Calculated properties

MoPt2 in Immm, at 8 GPa | HSE | volume: 14.5 Å³ per atom [experiment: MoPt2 (Immm) at ambient pressure: volume 15.06 Å³/atom (diffraction)]
ordered RuAs1.5P0.5 in Pm, #6 | PET-MAD-S 1.6 (machine-learned potential) | volume: 16.3 Å³ per atom
sodium lanthanum titanate in P4/mmm, #123, +2% equibiaxial strain in (100) | GGA-PBEsol (remark: doubtful) | hole mass (harmonic mean over directions): 1.210 m_e
BaPdS2 in Cmcm, #63, -3% biaxial (001) strain at constant perpendicular cell length | r²SCAN | energy relative to the unstrained cell: 19.78 meV/atom | mean in-plane stress, positive in tension: -4.258 GPa
CrRh6Ru2 in C2/m, #12, +2.4% equibiaxial strain in (001) | HSEsol | volume: 13.3 Å³ per atom
AgTaW2 in Fm-3m, #225 | HSE (remark: doubtful: it includes the strain energy of another functional's geometry) | formation energy: 0.78 eV per atom
Cd3Pb2Se4Te in R3m, #160 | optB88-vdW | theoretical smallest direct gap: 0.169 eV
ordered Mg0.5Zn0.5SnP2O8 in C2/m, #12 | DD-PBE0 | theoretical smallest direct gap: 6.443 eV
HgLi2Se4Si in Ama2, #40 | PET-OMAD-S (machine-learned potential) | transverse speed of sound in a polycrystal: 1.584 km/s | elastic Debye temperature: 183.9 K
CaLa2IrO6 in R-3, on the lattice of CaLa2CoO6 | HSE12 | net magnetic moment: 0.10 μB per atom
AsGeSc4Te2 in P2/m, #10 | r²SCAN | lattice constant a: 6.929 Å | lattice constant b: 4.000 Å | lattice constant c: 7.061 Å | density: 5.228 g/cm³ | mean distance to the nearest neighbour: 2.779 Å | β of the conventional cell: 109.0 °
AlRhRuTi in F-43m, #216, +1.2% equibiaxial strain in (110) | HSE (remark: doubtful) | theoretical smallest direct gap: 0.402 eV
Ag4Se2Te in P1, #1, uniaxial strain ε = +2% along [100] | r²SCAN-L | density of states within about 0.4 eV of the Fermi level: 0.125 states/eV per atom
BiLa2Te in Cmme, #67, +0.75% equibiaxial strain in (001) | optB88-vdW | density of states within about 0.4 eV of the Fermi level: 0.575 states/eV per atom
Sr6Pt2Au in P-31m, +2.4% biaxial strain in the (0001) plane | GGA-PBEsol (remark: doubtful: the k-mesh, or the interpolation on it, may be too coarse) | density of states within about 0.2 eV of the Fermi level: 0.531 states/eV per atom
AgRhSnZr in F-43m, #216 | MACE-MPA-0 (machine-learned potential) | volume: 18.5 Å³ per atom
C16H22O8 in P-1, #2 | HSE06+D3(BJ) (remark: doubtful: the cell isn't fully relaxed) | volume: 9.3 Å³ per atom [experiment: volume 9.77 Å³/atom (293 K, diffraction)]
BrCl3W in C2/m, #12, under 1 GPa | r²SCAN+D3(BJ) | longest distance from Br to its first shell of neighbours: 2.645 Å | change in volume: -4.396 %
MnSO4 in Cmcm, -1.2% biaxial strain in the (001) plane | r²SCAN | lowest optical phonon at the zone centre (negative if imaginary): 81.34 cm⁻¹
AsLiNa2Se4 in I-4, #82 | r²SCAN | theoretical smallest direct gap: 1.274 eV
Zn2GeO4 in R-3, -1% uniaxial strain along [0001] | PET-OMAD-S+D3(BJ) (machine-learned potential) (remark: without LO-TO splitting) | highest zone-center phonon frequency: 782 cm⁻¹ [experiment: unstrained Zn2GeO4 (R-3): highest zone-centre phonon 802 cm⁻¹ (micro-Raman)]
potassium hexafluoroplatinate(IV) in P-3m1, #164 | rev-vdW-DF2 (remark: doubtful) | mean electron effective mass: 3.05 electron masses
Mn3Ta5 in P4/mmm, #123, uniaxial strain ε = +2.25% along [001] | TM | density of states within about 0.2 eV of the Fermi level: 0.349 states/eV per atom
LiRuSiV in F-43m, #216 | r²SCAN | hole mass (harmonic mean over directions): 0.707 m_e | shear modulus (Hill average): 99.70 GPa | Young's modulus (Hill average): 254.5 GPa | elastic constant C11: 270.6 GPa | elastic constant C12: 149.3 GPa